Calculations on Ta2CaO6 [Pnma, No. 62] with DFT (r2SCAN) yield a hole effective mass in the heaviest direction of 12.38 m_0, an energy separation between the highest and second-highest valence bands at the VBM k-point of 0.14 eV, a minimum CB to CB+1 separation ΔE_min around the CBM of 0.07 eV, a minimum energy spacing between the highest and second-highest valence bands near the band edge of 0.00 eV, an energy separation between the CBM and the opposite-spin conduction band edge of 0.00 eV and a depth of the highest opposite-spin valence state below the valence band maximum of 0.00 eV.
Calculations on NbIn2S2 [R3m, No. 160] with r2SCAN+rVV10 yield a density of 5.88 g/cm³, a formation energy ΔEcp relative to the most competing phases of -3 meV per atom, a cohesive energy of 4.50 eV/atom and an electronic density of states at the Fermi level N(EF) of 0.25 per eV per atom.
With r2SCAN, of the electrons alone, at long wavelengths, we obtain for SnNaCl3 [Pnma, No. 62] a n_max − n_min of 0.030 and a refractive index n of 1.899.
Calculations on SrGa2Ge2 [P-3m1] (at: A) with PBEsol, harmonic yield a lowest zone-centre optic phonon wavenumber calculated with PBEsol (negative when imaginary) of 34 cm⁻¹, a GGA-PBEsol frequency of the top Gamma-point phonon excluding the LO shift of 221 cm⁻¹, a minimum phonon wavenumber over wave vectors that double the unit cell (DFT-PBEsol, negative when imaginary) of -25 cm⁻¹, a PBEsol frequency of the most unstable phonon mode (negative, or 0 if no mode is unstable) of -25 cm⁻¹, an upper edge of the PBEsol phonon spectrum of 221 cm⁻¹ and a phonon ω_min(A) from PBEsol (imaginary shown as negative) of -25 cm⁻¹.
With DFT-PBE, we obtain for Cs2Pt3Te2Se2 [Fmm2] a net magnetic moment μ of 0.00 μ_B/atom.
With r2SCAN+rVV10, we obtain for In2Li2GeSe6 [Cc, No. 9] a cell volume per atom of 25.8 Å³ per atom. Experimentally, it has a volume of 25.68 Å³/atom (296 K, diffraction).
With DFT (r2SCAN), we obtain for Ba2Nb5O9 [P4/mmm] a cell volume per atom of 13.4 Å³ per atom. In experiments on Ba2Nb5O9 (P4/mmm), the volume is 13.29 Å³/atom (diffraction).
Calculations on InRbO2 [P6_3/mmc, No. 194] (carriers: electrons) with PBEsol, with HSE06's band energies yield an acoustic-mode share of the resistance to electron transport, to the nearest 5 percent of 0.0 % and an electron density-of-states effective mass (HSE06) of 0.30 m_0.
Calculations on tetragonal SiS2 [I-42d] with DFT (r2SCAN) yield a density of 2.28 g/cm³, a formation energy ΔEcp relative to the most competing phases of 22 meV per atom and a cohesive energy of 4.26 eV/atom. Experimentally, SiS2 (Ibam) has a cohesive energy of 4.21 eV per atom (heats of formation). Experimentally, SiS2 (orthorhombic, Ibam) has a density of 2.02 g/cm³.
With r2SCAN+rVV10, from the Fermi surface, we obtain for ScIr3B4 [P63/m] an average plasma frequency of 1.98 eV.
Calculations on Sn2HfS6 [P-3m1, No. 164] with hybrid DFT (HSE06) yield a calculated direct band gap of 2.52 eV.
Calculations on Hf3N2S [P6_3/mmc, No. 194] with r2SCAN+rVV10 yield a net magnetic moment μ of 0.00 μ_B/atom.